When Br6Cd2Zn (space group P-3m1, #164) is calculated with GLLB-SC (remark: doubtful), the hole effective mass (harmonic mean over directions) is 1.303 m_e.
We ran RPBE on TiC (titanium monocarbide) (space group P63/mmc, #194) and found that its compression modulus is 186 GPa. When TiC (Fm-3m) is measured, the bulk modulus is 240 GPa.
We ran DFT-HSE06 on HfO8Ti2Zr (space group C2/m, #12) (+1% isotropic strain within the (100) plane) and found that its theoretical direct gap Eg,dir is 3.641 eV.
When GeIn2O7Si (space group Cm, #8) (+3% isotropic strain within the (001) plane) is calculated with DFT-r2SCAN (remark: doubtful), the hole effective mass (harmonic mean over directions) is 7.020 m_e.
When HgPbSeTe (space group R3m, #160) is calculated with DFT-PBEsol (remark: doubtful: the gap is so narrow that the bands may be crossed or inverted), the theoretical direct gap Eg,dir is 0.323 eV.
We ran SCAN on GeSi7 (space group C2/m, #12) (+1.5% isotropic strain within the (010) plane) and found that its theoretical Eg is 0.68 eV.
We ran MACE-MPA-0 (machine-learned potential) on Cu2O (space group Pn-3m) (+2% uniaxial strain along [110], other dimensions held) and found that its strain energy per atom is 2.002 meV per atom and its applied uniaxial stress (σ > 0 for tension) is 2.389 GPa.
When Co5Ge2Pd3Si2 (space group Pmm2, #25) (under 3 GPa pressure) is calculated with DFT-PBE, the longest Co bond length in the first coordination shell is 2.808 Å and the ΔV/V is -1.586 %.